First-principles data

Measurements on W2CuLi2O8 (P-1) find a = 4.962, b = 5.492, c = 5.884 Å (powder XRD, on the paper's own axes). With GGA-PBE, we obtain for W2CuLi2O8 (P-1) an a of 5.095 Å, a lattice parameter b of 5.471 Å, a unit-cell parameter c of 5.981 Å, a density of 6.495 g/cm^3, an average nearest-neighbor distance of 1.879 Å and an average distance d_avg from W to the 5 nearest atoms of 1.899 Å.
With GGA-PBEsol, we obtain for NiCo2Fe3 (Cmmm) an a of 3.820 Å, a lattice parameter b of 11.47 Å, a unit-cell parameter c of 3.039 Å, a density of 8.583 g/cm^3, an average nearest-neighbor distance of 2.431 Å and a closest atom–atom distance of 2.422 Å.
Calculations on MoSeTe (R3m) with PBE+D3(BJ) yield an a of 3.395 Å, a unit-cell parameter c of 19.72 Å, a density of 7.655 g/cm^3, an average nearest-neighbor distance of 2.597 Å and a mean interlayer distance of 6.574 Å.
With GGA-PBE, we obtain for a substitutional Se impurity at the Br site in ordered Li0.5Na0.5Cl0.5Br0.5 (R3m) (under -1.5% of biaxial strain in the (0001) plane, 1 in 7) an a of 3.893 Å, a unit-cell parameter c of 19.92 Å, an average bond length at the dopant site (6 nearest neighbors) of 2.841 Å and a change in cell volume per atom of 0.878 %.
With r²SCAN, we obtain for Cd substituting for In (site 3 of 5) in La3In8Pb (Pmmm) (6.25% Cd) an a of 4.771 Å, a lattice parameter b of 4.829 Å, a unit-cell parameter c of 14.26 Å, an average bond length at the dopant site (12 nearest neighbors) of 3.360 Å and a change in cell volume per atom of -0.253 %.
With GGA-PBE, we obtain for C substituting for N in willemite-II Si3N4 (I-43d) (3.12% C) an a of 6.504 Å, an average bond length at the dopant site (3 nearest neighbors) of 1.827 Å and a change in cell volume per atom of 0.591 %.
Calculations on CsSrBr3 (Pnma) with GGA-PBEsol yield an a of 8.413 Å, a lattice parameter b of 11.65 Å, a unit-cell parameter c of 8.076 Å, a density of 3.862 g/cm^3, an average nearest-neighbor distance of 3.119 Å and a closest atom–atom distance of 2.992 Å.
Calculations on a substitutional O impurity at the N site (site 2 of 4) in MoTiN2 (P3m1) (25% O) with GGA-PBE yield an a of 2.861 Å, a unit-cell parameter c of 11.26 Å, an average bond length at the dopant site (6 nearest neighbors) of 2.228 Å and a change in cell volume per atom of 0.540 %.
Calculations on a substitutional Zn impurity at the Tl site in a sheet of TlGeF3 (1 in 4) with GGA-PBEsol yield an a of 4.585 Å, a lattice parameter b of 5.593 Å, an out-of-plane distance between the outermost atoms of 5.664 Å, an average bond length at the dopant site (8 nearest neighbors) of 2.572 Å and a per-atom area change ΔA/A_0 of -6.401 %.
Calculations on a substitutional Ti impurity at the Nb site in CrW2NbP2 (P4mm) (1 in 4) with GGA-PBE yield an a of 3.181 Å, a unit-cell parameter c of 8.626 Å and a change in cell volume per atom of -0.442 %.
Calculations on MoW2 (Fmmm) with GGA-PBE yield an a of 3.176 Å, a lattice parameter b of 4.507 Å, a unit-cell parameter c of 13.45 Å, a density of 15.99 g/cm^3, an average nearest-neighbor distance of 2.745 Å and a closest atom–atom distance of 2.745 Å.
Calculations on TiNbN2 (P4/mmm) with GGA-PBEsol yield an a of 3.045 Å, a unit-cell parameter c of 4.293 Å, a density of 7.042 g/cm^3, an average nearest-neighbor distance of 2.146 Å and an average distance d_avg from N to the 6 nearest atoms of 2.151 Å.
Calculations on a substitutional As impurity at the Ge site (site 8 of 8) in ordered Sn0.0625Si0.4375Ge0.5 (P1) (1 in 16) with GGA-PBE yield an a of 4.041 Å, a lattice parameter b of 6.935 Å, a unit-cell parameter c of 13.86 Å, an average bond length at the dopant site (4 nearest neighbors) of 2.465 Å and a change in cell volume per atom of 0.262 %.
Calculations on a substitutional As impurity at the Se site in β-GaSe (P6_3/mmc) (1 in 16) with PBE+D3(BJ) yield an a of 3.795 Å, a unit-cell parameter c of 15.62 Å, an average bond length at the dopant site (3 nearest neighbors) of 2.415 Å and a change in cell volume per atom of -0.948 %.
With r²SCAN, we obtain for ordered Hf0.5Ti0.5C (R-3m) an a of 3.182 Å and a unit-cell parameter c of 15.51 Å.
With r²SCAN, we obtain for PtNiSi2 (Pmc21) an a of 3.444 Å, a lattice parameter b of 5.812 Å, a unit-cell parameter c of 5.382 Å, a density of 9.555 g/cm^3, an average nearest-neighbor distance of 2.317 Å and a closest atom–atom distance of 2.294 Å.
With GGA-PBEsol, we obtain for a substitutional N impurity at the O site (next to 3 Cd and 1 Sn) in SnCdO3 (C2/m) (5.56% N) an a of 11.98 Å, a lattice parameter b of 3.251 Å, a unit-cell parameter c of 7.410 Å, an average bond length at the dopant site (4 nearest neighbors) of 2.186 Å and a change in cell volume per atom of 0.681 %.
With GGA-PBEsol, we obtain for CdNa6Br8 (Fm-3m) an a of 11.83 Å, a density of 3.573 g/cm^3, an average nearest-neighbor distance of 2.875 Å and an average distance d_avg from Na to the 6 nearest atoms of 2.960 Å.
Calculations on a substitutional In impurity at the Sn site in romarchite (SnO) (1 in 16) with r²SCAN+D3(BJ) yield an a of 3.779 Å, a unit-cell parameter c of 4.739 Å, an average bond length at the dopant site (4 nearest neighbors) of 2.324 Å and a change in cell volume per atom of -1.605 %.
With GGA-PBEsol, we obtain for a substitutional Sn impurity at the Ti site in BiTiLa2O6 (R3) (1 in 4) an a of 5.949 Å, a unit-cell parameter c of 15.55 Å, an average bond length at the dopant site (3 nearest neighbors) of 2.043 Å and a change in cell volume per atom of 1.257 %.
Calculations on Hf9Si9C17P (R3m) with r²SCAN yield an a of 10.16 Å and a unit-cell parameter c of 16.31 Å.
With GGA-PBEsol, we obtain for ordered KTa0.5Nb0.5O3 (P4/mmm) an a of 3.988 Å and a unit-cell parameter c of 7.976 Å.
Calculations on BiLiCl4 (C2/m) with PBE+D3(BJ) yield an a of 11.89 Å, a lattice parameter b of 3.922 Å, a unit-cell parameter c of 6.627 Å, a density of 3.902 g/cm^3, an average nearest-neighbor distance of 2.625 Å and a conventional unit-cell parameter β of 99.83 deg.
With GGA-PBE, we obtain for a thin (110)-oriented layer of Ca2SrF6 (about 10 Å thick ({111} on the underlying cubic axes)) an a of 6.904 Å, a lattice parameter b of 11.90 Å, an average nearest-neighbor distance of 2.400 Å and an out-of-plane distance between the outermost atoms of 8.159 Å.
With GGA-PBEsol, we obtain for a substitutional P impurity at the S site in a sheet of MoSSe (under +1% of biaxial strain in its plane, 1 in 12) an a of 3.232 Å, an out-of-plane distance between the outermost atoms of 3.211 Å, an average bond length at the dopant site (3 nearest neighbors) of 2.383 Å and a per-atom area change ΔA/A_0 of 0.000 %.
With r²SCAN, we obtain for Ta substituting for Zr in cubic BaZrO3 (Pm-3m) (25% Ta) an a of 4.180 Å, an average bond length at the dopant site (6 nearest neighbors) of 2.026 Å and a change in cell volume per atom of -1.873 %.
With GGA-PBEsol, we obtain for ordered MgS0.8Te0.2 (R-3m) an a of 3.767 Å and a unit-cell parameter c of 46.23 Å.
Calculations on GeSiN2O (P2_1) with GGA-PBEsol yield an a of 5.372 Å, a lattice parameter b of 4.987 Å, a unit-cell parameter c of 5.389 Å, a density of 3.728 g/cm^3, an average nearest-neighbor distance of 1.699 Å and a conventional unit-cell parameter β of 116.7 deg.
Calculations on a sheet of Zr2S2TeSe with GGA-PBEsol yield an a of 3.722 Å, an average nearest-neighbor distance of 2.618 Å, an out-of-plane distance between the outermost atoms of 3.311 Å, an average distance d_avg from Se to the 3 nearest atoms of 2.682 Å and an average distance d_avg from Te to the 3 nearest atoms of 2.912 Å.
With GGA-PBEsol, we obtain for TiHfSi (Cmcm) an a of 3.851 Å, a lattice parameter b of 12.17 Å, a unit-cell parameter c of 4.282 Å, a density of 8.424 g/cm^3, an average nearest-neighbor distance of 2.646 Å and a closest atom–atom distance of 2.616 Å.
With GGA-PBE, we obtain for CuPt-ordered GaP0.5As0.5 an a of 3.977 Å, a unit-cell parameter c of 19.49 Å, a density of 4.578 g/cm^3, an average nearest-neighbor distance of 2.411 Å and a closest atom–atom distance of 2.385 Å.
Calculations on a substitutional Bi impurity at the Sn site in SnGaSrH (P3m1) (1 in 9) with GGA-PBE yield an a of 4.529 Å, a unit-cell parameter c of 5.148 Å, an average bond length at the dopant site (3 nearest neighbors) of 2.821 Å and a change in cell volume per atom of 1.369 %.